First-principles data

Co2O7V2 (Fdd2)
functional: r2SCAN+U
calculated smallest direct band-gap energy E_g,dir: 2.38 eV

Cu2BeO4 (Fd-3m)
functional: r2SCAN+U
calculated smallest direct band-gap energy E_g,dir: 1.10 eV

CuF8Mn3 (P1)
functional: r2SCAN+U
calculated smallest direct band-gap energy E_g,dir: 1.15 eV

F7LaV (P2_1/c)
functional: r2SCAN+U+rVV10
calculated smallest direct band-gap energy E_g,dir: 1.42 eV

GeNiO5Pt (P-1)
functional: r2SCAN+U
calculated smallest direct band-gap energy E_g,dir: 0.44 eV

AuMgS4ScSi (Pnnm)
functional: r2SCAN+rVV10
calculated smallest direct band-gap energy E_g,dir: 0.82 eV

Al6Cs5F30Li3Ti (Cm)
functional: HSE
calculated smallest direct band-gap energy E_g,dir: 6.62 eV

zabuyelite (CLi2O3) (C2/c)
functional: HSE
calculated smallest direct band-gap energy E_g,dir: 7.43 eV
ρ_calc: 2.09 g cm⁻³
energy relative to competing phases: -235 meV per atom
measured: optical gap = 7.5 eV (roughly, between 7.1 and 7.6 eV by the onset's assumed shape, at 295 K, by reflection electron energy loss spectroscopy), density = 2.11 g/cm³ (monoclinic)

In2MgO5Sr (P2_1/m)
functional: r²SCAN
calculated smallest direct band-gap energy E_g,dir: 2.91 eV

HfTe8V6 (P-3m1)
functional: HSE
calculated smallest direct band-gap energy E_g,dir: 1.00 eV
calculated E_g^SOC: 0.65 eV

BiGaO3 (I4/m)
functional: HSE
calculated smallest direct band-gap energy E_g,dir: 3.36 eV

AgBr (P-421m)
functional: HSE
calculated smallest direct band-gap energy E_g,dir: 2.27 eV
calculated E_g^SOC: 1.95 eV
measured: AgBr (Fm-3m): band gap = 2.5 eV (powder, UV-vis diffuse reflectance); AgBr (phase not stated): smallest direct gap = 4.44 eV (4.2 K, exciton peak plus binding energy, optical absorption)

GeS3Se (Cmcm)
functional: r2SCAN+rVV10
calculated smallest direct band-gap energy E_g,dir: 1.76 eV

MgBeH4 (Cmcm)
functional: HSE
calculated smallest direct band-gap energy E_g,dir: 4.65 eV

As3LaTeTh2 (P2_12_12_1)
functional: HSE
calculated smallest direct band-gap energy E_g,dir: 0.70 eV
calculated E_g^SOC: 0.47 eV

BaMg2O3 (Immm)
functional: HSE
calculated smallest direct band-gap energy E_g,dir: 4.93 eV

ZrAs2O5 (Pbcn)
functional: r2SCAN+rVV10
calculated smallest direct band-gap energy E_g,dir: 2.96 eV

Cl2Ga2O3Sr (P-3)
functional: r2SCANh
calculated smallest direct band-gap energy E_g,dir: 4.35 eV
calculated E_g^SOC: 4.17 eV
ρ_calc: 4.57 g cm⁻³
energy relative to competing phases: 130 meV per atom

MgN2Zr (R-3m)
functional: HSE
calculated smallest direct band-gap energy E_g,dir: 3.21 eV
ρ_calc: 5.24 g cm⁻³
energy relative to competing phases: 10 meV per atom

FeSc3O6 (P-1)
functional: r2SCAN+U
calculated smallest direct band-gap energy E_g,dir: 2.55 eV

MgMnO4Sc (Imma)
functional: r2SCAN+U
calculated smallest direct band-gap energy E_g,dir: 1.10 eV

Ga2HfO5 (C2/c)
functional: r²SCAN
calculated smallest direct band-gap energy E_g,dir: 4.10 eV

HfMgPt2Sb2 (I-42d)
functional: r2SCAN+rVV10
calculated smallest direct band-gap energy E_g,dir: 0.05 eV

TaVO3F4 (P3m1)
functional: HSE
calculated smallest direct band-gap energy E_g,dir: 4.58 eV

CuB2O4 (Pbam)
functional: r2SCAN+U+rVV10
calculated smallest direct band-gap energy E_g,dir: 2.52 eV
measured: CuB2O4 (tetragonal, I-42d): band gap = 4.0 eV (single crystal, optical absorption)

Cu8Fe2O7 (C2)
functional: r2SCAN+U
calculated smallest direct band-gap energy E_g,dir: 1.40 eV

Ga3InSe6 (P1)
functional: r2SCAN+rVV10
calculated smallest direct band-gap energy E_g,dir: 1.47 eV

Mo3O14Zn8 (P3), without spin polarization
functional: r²SCAN
calculated smallest direct band-gap energy E_g,dir: 1.71 eV

MoPtS4 (P4_2/mcm)
functional: r2SCAN+rVV10
calculated smallest direct band-gap energy E_g,dir: 1.01 eV

CMn2N2S2 (C2/m)
functional: HSE
calculated smallest direct band-gap energy E_g,dir: 1.57 eV

Be4P2Te (I-4m2)
functional: HSE
calculated smallest direct band-gap energy E_g,dir: 1.69 eV

magnesite (CMgO3) (R-3c)
functional: HSE
calculated smallest direct band-gap energy E_g,dir: 7.68 eV